Computed values

211 MAX phase Ta2AlC
functional: r2SCAN
mass per unit volume: 11.65 g/cm³
average nearest-neighbour interatomic distance: 2.345 angstrom
cell parameter a: 3.078 angstrom
length of lattice vector c: 13.93 angstrom
Ta-site bond length averaged over the 3 nearest neighbours: 2.179 angstrom
experimental value: density = 11.46 g/cm³, a = 3.08 Å (powder, X-ray diffraction)

monoclinic Au2BiSbTe4 (Cc)
functional: PBE
E_f: -0.09 eV per atom

WMoO6 (P4cc), -0.5% biaxial strain in the (100) plane
functional: CHGNet 0.3.0 (machine-learned potential)
volume: 14.4 A^3/atom

orthorhombic AsNbO4 (Pnna)
functional: PBE
remark: doubtful
mh* (harmonic average over directions): 3.404 m_0

orthorhombic MnFePtPd (Cmmm)
functional: LDA (VWN)
density of electronic states g(E) within roughly 0.2 eV on either side of the Fermi level: 1.140 states/eV per atom
degree of spin polarisation around EF: -26.34 %
maximum site-projected spin moment: 3.337 μB

tetragonal Pb4SeSTe2 (P4/mmm)
functional: PBEsol
E_f: -0.39 eV per atom

tetragonal TiMoAl2 (P4/mmm)
functional: r2SCAN+rVV10
density of electronic states g(E) within roughly 0.2 eV on either side of the Fermi level: 0.651 states/eV per atom

trigonal Ge2SbGaTe5 (P3m1)
functional: rev-vdW-DF2
density of electronic states g(E) within roughly 0.2 eV on either side of the Fermi level: 0.304 states/eV per atom

tetragonal PbCaTi2O6 (P4/mmm), at 1.5 GPa
functional: optB86b-vdW
calculated Eg: 1.89 eV

MgI2, 2D slab, +0.8% uniaxial strain in its plane, at right angles to a shortest lattice vector
functional: MACE-MPA-0 (machine-learned potential)
lowest optical phonon frequency at Γ (imaginary shown as negative): 58.30 1/cm

hexagonal BN, at 1 GPa
functional: GW (G0W0 from LDA)
calculated Eg: 4.79 eV
experimental value: BN (hexagonal (α-BN), P63/mmc) at ambient pressure: band gap = 6.0 eV (approximate)

Zn2SnGeO6 (R3)
functional: PET-OMAD-S (machine-learned potential)
K0: 196 GPa

Cu2InGaSe4 (I-4), +4.5% uniaxial strain along [001], other dimensions held
functional: PBEsol
average nearest-neighbour interatomic distance: 2.466 angstrom
d_min(In–first shell): 2.640 angstrom
maximum distance from In to its first-shell neighbors: 2.640 angstrom

rhombohedral Ta5W2C7 (R-3m), +2% uniaxial strain along [1-100]
functional: PET-OMat-S (machine-learned potential)
strain energy per atom: 5.585 meV per atom
σ (uniaxial, tension positive): 7.776 GPa

tetragonal HgZnAl6 (P4/mmm), +1.2% biaxial strain in the (110) plane
functional: r2SCAN
cell parameter a: 4.060 angstrom
length of lattice vector c: 8.205 angstrom
mass per unit volume: 5.254 g/cm³
average nearest-neighbour interatomic distance: 2.819 angstrom
d_min(Zn–first shell): 2.812 angstrom
maximum distance from Zn to its first-shell neighbors: 2.903 angstrom

orthorhombic TiWO5 (Pmn2_1), +1.6% biaxial strain in the (001) plane, other dimensions held
functional: PBE
calculated Eg: 1.46 eV

ScInAl2N4 (I-4), -1.2% uniaxial strain along [001]
functional: HSE06
calculated Eg: 3.83 eV

rhombohedral TaSTe (R3m)
functional: r2SCAN+D3(BJ)
mass per unit volume: 8.137 g/cm³
average nearest-neighbour interatomic distance: 2.576 angstrom
cell parameter a: 3.496 angstrom
length of lattice vector c: 19.70 angstrom
Ta-site bond length averaged over the 3 nearest neighbours: 2.468 angstrom

hexagonal Ni6Si2Ge (P-6)
functional: PBEsol
remark: doubtful: the k-mesh, or the interpolation on it, may be too coarse
cell parameter a: 6.369 angstrom
length of lattice vector c: 2.819 angstrom
maximum distance from Ni to its first-shell neighbors: 2.819 angstrom

tetragonal Cu6TaVSe8 (P-4m2), +2% biaxial strain in the (001) plane
functional: MACE-MPA-0 (machine-learned potential)
strain energy per atom: 4.177 meV per atom
half-trace of the in-plane stress tensor (compression negative): 1.407 GPa

orthorhombic BaZrTi2O7 (Imma)
functional: PBEsol
volume: 12.2 A^3/atom

BiOCl, 2D slab
functional: HSE06@PBE
CBM depth below vacuum: 4.24 eV

CdSn5O6, sheet
functional: PBE0@PBE
remark: doubtful
ionization energy: 5.80 eV

tetragonal InAlSb2 (P-4m2)
functional: PBE
modulus of rigidity (Hill average): 24.14 GPa
Hill Young's modulus EH: 61.08 GPa
stiffness matrix element C11: 80.40 GPa
stiffness matrix element C12: 18.13 GPa
stiffness matrix element C13: 32.12 GPa

orthorhombic SrAl2TiO6 (Imm2), -3% biaxial strain in the (010) plane
functional: PBE
remark: doubtful
strain energy per atom: 19.32 meV per atom

rhombohedral Ho5Cr2B6 (R-3m)
functional: PBE
E_f: -0.41 eV per atom

2H-SiGe, +1.2% biaxial strain in the (0001) plane
functional: GFN1-xTB (tight binding)
volume: 23.6 A^3/atom

half-Heusler VFeSb
functional: PBEsol
E_f: -0.28 eV per atom

trigonal TaMo5N6 (P3m1)
functional: MACE-MPA-0 (machine-learned potential)
E_f: -0.31 eV per atom

hexagonal Ba3GaPO7 (P6_3mc)
functional: r2SCAN
mass per unit volume: 4.815 g/cm³
average nearest-neighbour interatomic distance: 1.875 angstrom
cell parameter a: 5.900 angstrom
length of lattice vector c: 14.29 angstrom
Ga-site bond length averaged over the 3 nearest neighbours: 1.767 angstrom

CuAu-ordered Ga2PAs (P-4m2), -2% biaxial strain in the (001) plane
functional: GFN1-xTB (tight binding)
volume: 22.7 A^3/atom

rhombohedral Sn2Si3C4Ge (R3m)
functional: r2SCAN
density of electronic states g(E) within roughly 0.2 eV on either side of the Fermi level: 0.087 states/eV per atom